Calculated properties

L21 GdAu2In
functional: DFT-PBEsol
formation enthalpy: -0.72 eV per atom

La2PdZn (100) surface (P21/m), 11.1 Å thick layer
functional: DFT-r2SCAN
γ_surf: 0.68 J/m^2

ZrNbRu2 (Fm-3m), neutral Zr-on-Ru antisite, 32-atom cell, from the pure elements
functional: DFT (LDA)
remark: doubtful: it includes the strain energy of another functional's geometry
defect formation enthalpy ΔH_f: 0.05 eV

BaAu3Ga2 (P6/mmm)
functional: DFT-r2SCAN
ρ: 11.04 g/cm^3
mean NN distance: 2.811 angstrom

CaZnAl (C2/m), neutral O interstitial, 36-atom supercell, referenced to the pure elements
functional: DFT-HSE06
remark: doubtful: it includes the strain energy of another functional's geometry
defect formation enthalpy ΔH_f: -3.89 eV

YZrZn2 (Fm-3m), La substituting for Y, 1 in 8
functional: DFT-PBEsol
substitution energy: 0.56 eV

Li2TlBiCl6 (R-3), neutral Cl vacancy, 30-atom cell, from the pure elements
functional: DFT-r2SCAN
defect formation enthalpy ΔH_f: 2.94 eV

D03 Fe3Ge
functional: MGGAC
largest single-site spin moment (m_max): 2.704 μ_B
observed: Fe3Ge (Pm-3m): ordered moment 2.2 μB (for Fe, magnetization and Mossbauer spectroscopy)